{"compound": "hexagonal La2O3", "space_group": "P-3m1", "method": "GW (G₀W₀@PBE)", "calculated band gap [eV]": 5.8, "experiment": "band gap 5.5 eV (optical edge)"}
{"compound": "zinc-blende aluminium phosphide", "space_group": "No. 216", "method": "mBJ", "calculated band gap [eV]": 2.4, "experiment": "band gap 2.45 eV (300 K, indirect)"}
{"compound": "SnGeSTe", "space_group": "P4mm", "method": "GW (G₀W₀@PBE)", "remark": "doubtful: the gap is so narrow that the bands may be crossed or inverted", "calculated band gap [eV]": 0.1}
{"compound": "AlAsS2Se2", "space_group": "No. 81", "method": "PBE+D3(BJ)", "calculated band gap [eV]": 1.2}
{"compound": "Ca4AsPO", "space_group": "No. 123", "system": "2/2 SL", "method": "GGA-PBE", "calculated band gap [eV]": 1.2}
{"compound": "Al3PAs2", "space_group": "No. 119", "method": "HSE06@PBE", "calculated band gap [eV]": 2.1}
{"compound": "boron phosphide", "system": "free-standing 2D crystal, bilayer, one layer rotated by 180°, B directly above B", "method": "GFN1-xTB (tight binding)", "calculated band gap [eV]": 0.7}
{"compound": "MoTe2", "system": "sheet, two layers, parallel, Te over Te", "method": "GGA-PBE", "calculated band gap [eV]": 1.0}
{"compound": "WMoSeSTe2", "space_group": "P3m1", "system": "1 + 1 superlattice", "method": "GGA-PBEsol", "calculated band gap [eV]": 0.5}
{"compound": "ZrCl", "system": "sheet", "method": "PBE+D3(BJ)", "calculated band gap [eV]": 0.0}
{"compound": "germanium monoselenide", "system": "free-standing 2D crystal, bilayer, one layer rotated by 180°, Ge directly above Ge", "method": "GGA-PBE", "calculated band gap [eV]": 1.0}
{"compound": "Pb3CdSe4", "space_group": "No. 166", "method": "PBE0", "calculated band gap [eV]": 1.4}
{"compound": "platinum ditelluride", "system": "free-standing 2D crystal, bilayer, 180° twist, Te on top of Pt", "method": "GGA-PBE", "calculated band gap [eV]": 0.0}
{"compound": "HfTiBC", "space_group": "Pc", "system": "2 + 2 superlattice", "method": "GGA-PBEsol", "calculated band gap [eV]": 0.0}
{"compound": "MoSeTe", "system": "sheet, two layers, parallel, Te over Mo", "method": "HSE", "calculated band gap [eV]": 1.1}
{"compound": "NaLiMgGeO4", "space_group": "C2/m", "system": "2 + 2 superlattice", "method": "HSE06@PBE", "calculated band gap [eV]": 4.8}